Calculated properties

rock-salt MgSe (space group Fm-3m, cubic), (001)-oriented surface, 16.3 Å film by revPBE -> electron affinity 3.28 eV
Bi5SbTe9 (space group Cm, monoclinic), 2D slab, 1 layer by PBE0@PBE -> calculated band gap 2.02 eV
HfO2, (001) slab, about 8 Å thick, with Se for the outermost O by HSE -> ionization energy 6.30 eV
rutile TiO2 (space group P42/mnm), (001) surface, 4.4 Å film by HSE -> ionization energy 6.33 eV; vs observed: ionisation energy 7.36 eV (single crystal, (001) face, photoelectron spectroscopy)
FFeO4Te (space group C2/c, monoclinic) by r²SCAN (remark: not the ground state) -> volume 14.0 Å³/atom
AlBrN2Sn (space group I-4m2, tetragonal), (100)-oriented surface, 3.7 Å film by LDA -> calculated band gap 0.00 eV
Al2AsBP2 (space group Imm2, orthorhombic), (100)-oriented surface, 7.3 Å film by r²SCAN -> ionization energy 5.80 eV
Bi2O2BrCl (space group Imma) by r²SCAN+D3(BJ) -> formation energy -1.43 eV/atom
Cd2SSe2TeZn2 (space group P2, monoclinic) by GGA-PBEsol -> volume 25.7 Å³/atom
Cd2Hg3MgTe6 (space group P3m1, trigonal), Au substitutional on Hg (site 2 of 3), 11.1% Au by r²SCAN -> lattice constant a 4.624 Å, lattice constant c 22.52 Å, mean distance from the doped site to its 4 nearest neighbours 2.734 Å, change in volume per atom -1.104 %
SnPtS2Se2 (space group Pm), sheet, 2 layers by LDA -> calculated band gap 0.80 eV
AuGaLi2 (space group F-43m, cubic), Ge substitutional on Ga, 1 in 8 by SCAN -> density of states within about 0.4 eV of the Fermi level 0.286 states/eV per atom
monoclinic InSe (space group C2/m, monoclinic), 2D slab, 1 layer by LDA -> cleavage energy 0.36 J/m2
NiSi2 (space group Fm-3m, cubic), neutral Si-on-Ni antisite, 24-atom cell by GGA-PBE -> mean outward shift of the defect site's first shell of neighbours 0.076 Å, largest shift of a host atom 0.076 Å
CuNi3 (space group Pm-3m) by GGA-PBEsol (remark: doubtful) -> net magnetic moment 0.33 μB/atom
1H-AlCaSi, Sn substitutional on Si, 1 in 8 by GGA-PBE -> density of states within about 0.4 eV of the Fermi level 0.359 states/eV per atom